Computed values

ZnBeSeTe (P3m1) / PET-OMat-S (machine-learned potential) / volume 23.2 Å³ per atom
V4Li2O11 (C2/m) / PBE+U / volume 11.8 Å³ per atom
Sr3SiS (P3m1), at 2 GPa / PET-OMAD-S (machine-learned potential) / volume 30.2 Å³ per atom
B2 MoW / LDA / volume 15.2 Å³ per atom
Ga2BeP2S (P-6m2) / PBE / volume 19.5 Å³ per atom
Ba2AlTaO6 (barium aluminum tantalate) (P4/mmm) / PBEsol / volume 12.7 Å³ per atom
TaVN2 (Pmm2) / RPBE / volume 10.0 Å³ per atom
SrTiO3 (strontium titanium oxide) (P4mm), at 10 GPa / PET-OMat-S (machine-learned potential) / volume 11.6 Å³ per atom [experiment: SrTiO3 (Pm-3m) at ambient pressure: volume 11.91 Å³/atom (diffraction)]
YTaO4 (yttrium tantalate) (P-4m2) / r2SCAN+D3(BJ) / volume 11.3 Å³ per atom [experiment: YTaO4 (P2/c): volume 12.21 Å³/atom (diffraction)]
GeSi2N4 (Pm), biaxially strained by -1.2% in the (001) plane / PET-OMat-S (machine-learned potential) / volume 11.1 Å³ per atom
SnGe (Pmm2), -2% uniaxial strain along [010] / GFN1-xTB (tight binding) / volume 28.2 Å³ per atom
Nb4TiCN4 (C2/m), under uniaxial strain of +3% in the [100] direction / PET-OMat-S (machine-learned potential) / volume 11.0 Å³ per atom
HfZrCl8 (P2), +1% biaxial strain in the (100) plane / LDA / volume 24.6 Å³ per atom
GePb2C2 (R3m) / LDA / volume 18.5 Å³ per atom
Pt4GeSi (P-6m2) / r²SCAN / volume 15.3 Å³ per atom
delafossite-type copper tantalum nitride / PBE / volume 12.6 Å³ per atom [experiment: volume 12.38 Å³/atom (293 K, diffraction)]
Ga3AlN4 (Pm), -0.75% biaxial strain in the (001) plane / PBEsol / volume 11.0 Å³ per atom
IrLaCsO4 (I4mm) / PBE / volume 15.3 Å³ per atom
palmierite-type strontium orthovanadate, under uniaxial strain of -1.2% in the [0001] direction / MACE-MPA-0 (machine-learned potential) / volume 14.7 Å³ per atom [experiment: unstrained Sr3V2O8 (R-3m): volume 14.10 Å³/atom (diffraction)]
LiAgSe (P4/nmm), -2% biaxial strain in the (001) plane / PBE+D3(BJ) / volume 17.1 Å³ per atom
GeScInTe4 (F222) / PET-MAD-S 1.6 (machine-learned potential) / volume 30.3 Å³ per atom
RuWC2 (P3m1) / PET-MAD-S 1.6 (machine-learned potential) / volume 12.3 Å³ per atom
Cd6As3P (R-3m) / PBEsol / volume 24.7 Å³ per atom
InZr2C MAX phase, biaxially strained by +2% in the (0001) plane / r²SCAN / volume 19.0 Å³ per atom